{"compound": "Ag4(SO4)Te", "space_group": "P213", "method": "HSE06", "computed direct band gap [eV]": 1.89, "computed E_g^SOC [eV]": 1.73}
{"compound": "scheelite SrWO4", "space_group": "I41/a", "method": "HSE06", "computed direct band gap [eV]": 6.07}
{"compound": "KDyO2", "space_group": "R-3m", "method": "HSE06", "remark": "4f levels left out", "computed direct band gap [eV]": 5.67}
{"compound": "Mn4Ta2O9", "space_group": "P-3c1", "method": "HSE06", "computed direct band gap [eV]": 4.05, "computed E_g^SOC [eV]": 4.02, "experimental value": "band gap 3.5 eV (powder, UV-vis diffuse reflectance)"}
{"compound": "MgGa2SiN4", "space_group": "I-42m", "method": "HSE06", "computed direct band gap [eV]": 4.23}
{"compound": "AgIn3P2Te2", "space_group": "P-4m2", "method": "HSE06", "computed direct band gap [eV]": 0.73}
{"compound": "CaGe2O5", "space_group": "Pbam", "method": "r2SCANh", "computed direct band gap [eV]": 4.79, "computed E_g^SOC [eV]": 4.79, "density [g/cm^3]": 5.12, "decomposition energy (negative if stable) [meV per atom]": -10, "experimental value": "CaGe2O5 (phase not stated): density 4.86 g/cm³"}
{"compound": "LiGeSbTe3", "space_group": "P3m1", "method": "HSE06", "computed direct band gap [eV]": 1.19, "computed E_g^SOC [eV]": 0.64}
{"compound": "MgNb2O6", "space_group": "Pbcn", "method": "HSE06", "computed direct band gap [eV]": 5.30, "computed E_g^SOC [eV]": 5.30, "density [g/cm^3]": 5.00, "decomposition energy (negative if stable) [meV per atom]": -43, "experimental value": "optical gap 4.2 eV (single crystal, 15 K, optical absorption edge), density 5.04 g/cm³ (columbite)"}
{"compound": "Sr2Zn3As2O2", "space_group": "I4/mmm", "method": "HSE06", "computed direct band gap [eV]": 1.54}
{"compound": "Ca6TiO8", "space_group": "Fm-3m", "method": "HSE06", "computed direct band gap [eV]": 5.25, "density [g/cm^3]": 3.31, "decomposition energy (negative if stable) [meV per atom]": 19}
{"compound": "BaNdCuTe3", "space_group": "Cmcm", "method": "HSE06", "remark": "4f levels left out", "computed direct band gap [eV]": 1.44, "computed E_g^SOC [eV]": 0.96}
{"compound": "K4TeO4", "space_group": "P-1", "method": "HSE06", "computed direct band gap [eV]": 3.16, "computed E_g^SOC [eV]": 3.09}
{"compound": "Ag2CdGeTe4", "space_group": "I-4", "method": "HSE06+D3", "computed direct band gap [eV]": 0.96, "density [g/cm^3]": 6.17, "decomposition energy (negative if stable) [meV per atom]": 27}
{"compound": "Cs2GeI4", "space_group": "I4/mmm", "method": "r2SCAN+rVV10", "computed direct band gap [eV]": 1.04}
{"compound": "AgZnInSe3", "space_group": "C2221", "method": "HSE06", "computed direct band gap [eV]": 1.21}